La3AgSnSe7 (P63): calculated and measured properties

### Lattice constant c
| source | value | notes |
|---|---|---|
| GGA-PBEsol | 6.18 Å | calculated |
| expt. | 6.246 Å | hexagonal, single crystal |
| expt. | 6.245 Å | single crystal, single-crystal X-ray diffraction |

### Lattice constant a
| source | value | notes |
|---|---|---|
| GGA-PBEsol | 10.75 Å | calculated |
| expt. | 10.805 Å | single crystal, single-crystal X-ray diffraction |

### Density
| source | value | notes |
|---|---|---|
| HSE | 6.17 g/cm³ | calculated |
| r2SCAN+rVV10 | 6.24 g/cm³ | calculated |
| expt. | 6.29 g/cm³ | hexagonal, single crystal, X-ray density |